Calculated properties

Formula & Space group & System & Theory & Remark & Result & measured \\
\hline
trigonal Ca$_2$MgF$_6$ & P-3m1, No. 164 & - & GGA-PBE & - & calculated band-gap energy 6.4 eV & - \\
monoclinic HfTi$_2$SiO$_8$ & C2/m, No. 12 & - & r²SCAN & - & directional harmonic mean hole mass ⟨1/m$_h$*⟩⁻¹ 2.296 m_0 & - \\
orthorhombic Au$_3$PdCu$_4$Sn$_4$ & Amm2, No. 38 & -2.25% axial strain along [100] at fixed cross-section & GGA-PBEsol & - & mean nearest-neighbor separation 2.640 Å; smallest first-neighbour distance of tin 2.649 Å; distance from tin to the furthest atom in its first coordination sphere 2.892 Å & - \\
orthorhombic GeSiO$_4$ & Cmmm, No. 65 & - & GGA-PBEsol & - & effective mass of electrons 0.34 m_0 & - \\
monoclinic MgZn$_4$O$_5$ & Cm, No. 8 & - & r²SCAN & - & smallest first-neighbour distance of magnesium 1.958 Å; distance from magnesium to the furthest atom in its first coordination sphere 1.964 Å & - \\
PCl3 & P63 & - & r2SCAN+D3(BJ) & - & incompressibility 7 GPa & - \\
In3AlP2As2 & Fmm2 & Amm2 order with 50% unlike pairs & r²SCAN & - & mass density 4.739 g/cm³; mean nearest-neighbor separation 2.473 Å; unit cell dimension a 8.318 Å; b 8.351 Å; c-axis lattice parameter 11.77 Å & - \\
monoclinic HfTiO$_4$ & Pc, No. 7 & - & GGA-PBEsol & - & mean atomic volume 11 Å³/atom & - \\
hexagonal Ca$_3$Hg$_3$As$_2$P & P-6, No. 174 & - & GGA-PBE & - & density of states within about 0.2 eV of the Fermi energy 0.377 states/eV per atom & - \\
trigonal PbSbAsO$_6$ & P312, No. 149 & biaxial ε$_∥$ = +2.4%, (0001) plane & DFT-LDA & - & total energy per atom referenced to zero strain 14.18 meV/atom; ⟨σ$_∥$⟩ (tension positive) 7.149 GPa & - \\
Sc2TiAlO6 & P4/mmm, tetragonal & - & GGA-PBEsol & - & density of states within about 0.2 eV of the Fermi energy 0.427 states/eV per atom & - \\
rhombohedral BaTiO$_3$ & - & biaxial ε$_∥$ = +2%, (0001) plane & PET-MAD-S 1.6+D3(BJ) (machine-learned potential) & - & total energy per atom referenced to zero strain 9.479 meV/atom; ⟨σ$_∥$⟩ (tension positive) 5.615 GPa & - \\
VSe$_2$ & - & free-standing 2D crystal & GGA-PBE & - & electron affinity χ 5.3 eV & - \\
GeSb$_2$Se$_4$ & - & free-standing 2D crystal & rev-vdW-DF2 & doubtful: the gap is so narrow that the bands may be crossed or inverted & calculated band-gap energy 0.1 eV & - \\
NaCl-type YAs & - & - & SevenNet-l3i5 (machine-learned potential) & without LO-TO splitting & highest Γ-point phonon frequency 157 cm⁻¹ & - \\
zinc-blende HgSe & F-43m & -1.2% biaxial strain in the (001) plane & DFT-LDA & - & lowest optical phonon frequency at Γ (imaginary shown as negative) 136.8 cm⁻¹ & - \\
orthorhombic Ti$_2$W & Cmmm, No. 65 & - & GGA-PBEsol & - & mass density 9.748 g/cm³; mean nearest-neighbor separation 2.709 Å; unit cell dimension a 3.155 Å; b 13.53 Å; c-axis lattice parameter 4.462 Å; mean Ti-site bond distance (CN = 14) 2.928 Å & - \\
hexagonal BaAs$_2$ & P6/mmm, No. 191 & - & GGA-PBE & - & density of states within about 0.2 eV of the Fermi energy 0.480 states/eV per atom; ⟨v$_F$⟩ 4.133 10⁵ m/s & - \\
tetragonal HfZrTiSiO$_8$ & I-4m2, No. 119 & (001)-plane biaxial strain: +1.6%, cell clamped out of plane & CHGNet 0.3.0 (machine-learned potential) & - & total energy per atom referenced to zero strain 7.480 meV/atom; ⟨σ$_∥$⟩ (tension positive) 5.909 GPa & - \\
monoclinic SnHfSiO$_6$ & P2, No. 3 & biaxial ε$_∥$ = -2%, (001) plane & HSE06@PBE & - & calculated direct band gap 5.190 eV & - \\
cubic AlGa$_3$P$_4$ & P-43m, No. 215 & biaxial ε$_∥$ = -1.5%, (001) plane & PBE+D3(BJ) & - & calculated direct band gap 1.571 eV & - \\
cubic AlN & Fm-3m, No. 225 & - & CHGNet 0.3.0 (machine-learned potential) & - & incompressibility 216 GPa & bulk modulus 295 GPa (powder, diamond anvil cell equation of state) \\
tetragonal Ge$_2$SiC & P-4m2, No. 115 & biaxial ε$_∥$ = -2%, (100) plane & GFN1-xTB (tight binding) & - & density of states within about 0.2 eV of the Fermi energy 0.114 states/eV per atom; total energy per atom referenced to zero strain 7.850 meV/atom; ⟨σ$_∥$⟩ (tension positive) -3.467 GPa & - \\
orthorhombic Zn$_3$HgTe$_4$ & Amm2, No. 38 & Ima2 ordering & PBE+D4 & doubtful: it includes the strain energy of another functional's geometry & ΔE$_f$ -0.3 eV/atom & - \\
La2CrO6 & I-42m & - & PET-OMAD-S (machine-learned potential) & - & lowest optical phonon frequency at Γ (imaginary shown as negative) -65.49 cm⁻¹ & - \\
monoclinic TaNbCN & Cm, No. 8 & - & optB88-vdW & - & mean atomic volume 11 Å³/atom & - \\
monoclinic LaTaO$_4$ & C2/c, No. 15 & - & GGA-PBE & - & mass density 7.534 g/cm³; mean nearest-neighbor separation 1.992 Å; unit cell dimension a 7.303 Å; b 11.59 Å; c-axis lattice parameter 5.197 Å; interaxial angle β in the conventional cell 129.7 degrees & - \\
GaBiAl2O6 & Pm & - & GGA-PBEsol & - & mass density 6.303 g/cm³; mean nearest-neighbor separation 1.889 Å; unit cell dimension a 5.840 Å; b 3.139 Å; c-axis lattice parameter 12.55 Å; interaxial angle β in the conventional cell 101.0 degrees & - \\
Hf2TiO6 & P-3m1 & on the lattice of Hf2ZrO6 & LDA (VWN) & - & effective mass of electrons 2.20 m_0 & - \\
AlBN2 & P-4m2 & +1% biaxial strain in the (100) plane & GW (G₀W₀@PBE) & - & calculated direct band gap 4.396 eV & - \\
orthorhombic AuSn$_2$Sb$_2$ & Aea2, No. 41 & - & PBEsol+D3(BJ) & doubtful & density of states within about 0.2 eV of the Fermi energy 0.482 states/eV per atom & - \\
tetragonal TiCu & P4/nmm, No. 129 & biaxial ε$_∥$ = -4.5%, (001) plane & EAM (force field) & - & mean atomic volume 15 Å³/atom & unstrained TiCu (P4/nmm): volume 14.22 Å³/atom (diffraction) \\